Calculated properties

Q: What does DFT-LDA give for Pb2ZrHfO6 (Pmm2)?
A: The mean electron effective mass is 0.32 m_e.

Experimentally, AlP (F-43m) has a static permittivity of 9.8 (300 K).
Q: What does r²SCAN give for B3 AlP?
A: The static dielectric constant is 9.5.

Q: What does PET-OMAD-S (machine-learned potential) give for rhombohedral K4ZnBiAs (#160)?
A: The shear modulus (Hill average) is 3.08 GPa, the Young's modulus (Hill average) is 8.58 GPa, the elastic constant C11 is 22.00 GPa, the elastic constant C12 is 8.88 GPa, the elastic constant C13 is 6.63 GPa and the elastic constant C33 is 32.70 GPa.

Task: estimate the GGA-PBEsol result for cubic Sr2CuWO6 (#225).
Answer: density 7.003 g/cm³, mean distance to the nearest neighbour 2.103 Å, lattice constant a 7.894 Å and mean distance from the W site to its 6 nearest neighbours 1.916 Å

Q: What does GGA-PBE give for Ge3Si5 (Amm2) (remark: doubtful: it includes the strain energy of another functional's geometry)?
A: The formation energy is 0.03 eV/atom.

Q: What does GGA-PBE give for rhombohedral ordered NaTa0.5Nb0.5O3 (#148)?
A: The formation energy is -2.57 eV/atom.

Q: What does GGA-PBEsol give for tetragonal HfNi2Si2 (#139)?
A: The density of states within about 0.2 eV of the Fermi level is 0.516 states/eV per atom.

Measurements on unstrained KTaO3 (Pm-3m) find a smallest direct gap of 4.35 eV (single crystal, spectroscopic ellipsometry).
Task: estimate the GW (G0W0@LDA) result for cubic KTaO3 (biaxial ε_∥ = -0.8%, (001) plane).
Answer: calculated smallest direct gap 4.338 eV

Task: estimate the PET-OMAD-S (machine-learned potential) result for rhombohedral ordered ZnSe0.25Te0.75 (#160).
Answer: shear modulus (Hill average) 24.03 GPa, Young's modulus (Hill average) 62.31 GPa, elastic constant C11 88.88 GPa, elastic constant C12 34.44 GPa, elastic constant C13 29.39 GPa and elastic constant C33 95.88 GPa

Q: What does PBE+D3(BJ) give for orthorhombic InB5N6 (#38) (remark: doubtful)?
A: The hole mass (harmonic mean over directions) is 0.837 m_e.

Q: What does GGA-PBEsol give for trigonal ordered Ga0.5Al0.5N (#156) (P3m1 chemical order, 17% hetero-pairs)?
A: The formation energy is -1.05 eV/atom.

In the lab, unstrained ZnS (cubic, F-43m) shows a band gap of 3.68 eV (298 K).
Q: What does GLLB-SC give for zinc-blende ZnS (#216) (+0.8% uniaxial deformation along [111])?
A: The calculated band gap is 3.69 eV.